First-principles data

When LaPt [P6_3/mmc, no. 194] is calculated with rSCAN, the E_f is -1.22 eV per atom. As measured, LaPt (Cmcm) has a formation enthalpy of -199 kJ/mol (298 K, high temperature calorimetry).

When Al3NAs2 [I-4m2, no. 119] (+0.75% uniaxial strain along [110]) is calculated with AM05, the E_strain is 0.362 meV per atom and the tension-positive uniaxial stress is 0.892 GPa.

We ran DFT-PBEsol on InGa3Al2P4As2 [Cm] and found that its electron effective mass is 0.10 m₀.

When In3Ga2As4P [Cm, no. 8] is calculated with DFT-r2SCAN, the electron effective mass is 0.03 m₀.

We ran r2SCAN-L on Cu2P [Fm-3m, no. 225] and found that its electronic density of states near the Fermi level (within about 0.4 eV) is 0.422 states/eV per atom.

We ran SevenNet-0 (machine-learned potential) on SrMg2O3 [Immm] and found that its V/N is 12.6 A^3/atom.

When In2Ga3P3TeSe2 [Pmm2, no. 25] is calculated with DFT-r2SCAN, the density is 4.875 g/cm³, the mean nearest-neighbour distance is 2.449 Å, the a-axis lattice constant is 3.973 Å, the b-axis lattice constant is 12.57 Å, the lattice constant c is 5.573 Å and the average nearest-neighbor distance around Se (CN = 2) is 2.534 Å.

We ran DFT-HSE06 on CuBiW2O8 [P1, no. 1] and found that its calculated band-gap energy is 2.55 eV. In experiments on CuBiW2O8 (P1), the band gap is 1.97 eV (powder, band-edge photoluminescence).